- tetragonal Fe2B (I4/mcm): DFT (r2SCAN) m_spin(Fe) 2.45 Bohr magnetons [measured: ordered moment = 1.9 μB (tetragonal CuAl2-type, for Fe)]
- cubic SrTiO₃ (#221): DFT-PBE orientation-averaged shear modulus G 109 GPa, effective isotropic Young modulus Y 269 GPa, isotropic transverse contraction ratio 0.237, C11 314 GPa, C12 98.7 GPa, C13 98.7 GPa [measured: shear modulus = 116.8 GPa, Young's modulus = 267 GPa, Poisson's ratio = 0.23, C11 = 317.6 GPa (cubic perovskite, single crystal, 295 K), C12 = 102.7 GPa (cubic, single crystal, 298 K)]
- BaEr2CuO5 (Pnma): revPBE (remark: of the electrons alone, at long wavelengths) refraction index 2.49, n_max − n_min 0.501
- A15 Zr₃Au: SCAN E_form -0.54 eV per atom
- orthorhombic IrSi: DFT-PBEsol lattice constant a 5.529 angstrom, unit cell dimension b 3.236 angstrom, cell parameter along the c axis 6.261 angstrom [measured: a = 5.546 Å (powder, on the paper's own axes)]
- monoclinic KLuW₂O₈: RPBE highest phonon frequency as q → 0 including the nonanalytic term 902 cm-1
- skutterudite LaOs₄Sb₁₂: r2SCAN+rVV10 longitudinal sound velocity 4.54 km s⁻¹, shear wave velocity 2.56 km s⁻¹, T_D 292 K [measured: Debye temperature = 270 K (single crystal, calorimetric, relaxation calorimetry)]
- HT-LiCoO₂: revPBE+D3 C33 232 GPa, C44 71.4 GPa, C66 130 GPa
- ICl (#14): DFT (r2SCAN) cohesion energy 1.48 eV per atom
- wurtzite-derived BeSiN₂: MS2 C33 544 GPa, C44 164 GPa, C66 192 GPa
- akimotoite (MgSiO₃) (#148): DFT (r2SCAN) compression modulus 214 GPa [measured: bulk modulus = 212 GPa (ilmenite, 300 K)]
- Rb₂In₂(Te₄O₁₀)(TeO₃)₂ (#2): hybrid DFT (HSE06) cell volume per atom 18.1 Å3/atom [measured: volume = 17.27 Å³/atom (298 K, diffraction)]